HSE06+D3 run on β-GaSe (P63/mmc), -1% uniaxial strain along [0001] finished: calculated band-gap energy = 1.9 eV; vs expt.: unstrained GaSe (P63/mmc): band gap = 2.01 eV (295 K, photoluminescence peak)
vdW-DF-cx run on ordered Cu₂Hf₀.₅Zr₀.₅Se₃ (Pm), uniaxially strained by -0.8% along [010] finished: calculated band-gap energy = 0.3 eV
DFT-PBEsol run on Sc₄P₃Bi (Pm3̄m) finished: formation energy = -1.2 eV per atom
DFT-HSE06 run on Nb₈Sn₃AuC₄ (Imm2), at 1.5 gigapascals finished: average volume per atom = 15 Å³ per atom
PBEsol+SOC run on CoPt₂ (Immm), udud magnetic order finished: total magnetic moment per atom = 0.0 Bohr magnetons per atom
HSEsol run on ZrRuCoAl (F4̄3m), same cell size and shape as ZrRuCoGa finished: maximum local spin moment = 0.001 μB
DFT-r2SCAN run on ordered Ba₀.₅Sr₀.₅SO₄ (P3̄m1) finished: bulk modulus B0 = 54 GPa
DFT-r2SCAN run on In4NP2As (Pm), -3% biaxial strain in the (100) plane finished: strain energy Es = 21.96 meV/atom, mean in-plane normal stress in the tension-positive convention = -5.069 GPa
DFT-PBEsol run on TaIr (Pnma) finished: Debye temperature derived from elastic moduli = 297.0 K
WC run on YAl₃O₆ (R3̄) finished: electron effective mass m* = 0.43 m0
HSE12 run on Zn₃SSe₂ (P3m1) finished: calculated minimum direct energy gap = 2.852 eV
DFT-r2SCAN run on SrTaBr₇ (P2₁/m) finished: mean first-shell distance ⟨R⟩ for the Br site = 2.583 Å
optB88-vdW+SOC run on OsCl₂F₆ (R3̄) finished: calculated band-gap energy = 0.0 eV
DFT-r2SCAN run on Li₁₄Mn₂O₉ (P3̄), biaxially strained by +3% in the (0001) plane, cell otherwise fixed finished: maximum local spin moment = 4.021 μB, strain energy Es = 9.200 meV/atom, mean in-plane normal stress in the tension-positive convention = 4.919 GPa
DFT-PBEsol run on Y₃Cd₄Al₂ (C2/m) finished: D(E) averaged from about 0.2 eV below to about 0.2 eV above EF = 0.680 states/eV per atom
r2SCAN+D3(BJ) run on Sc₂O₃ (Pbca) finished: calculated band-gap energy = 4.4 eV; vs expt.: Sc2O3 (bixbyite, Ia-3): band gap = 6.3 eV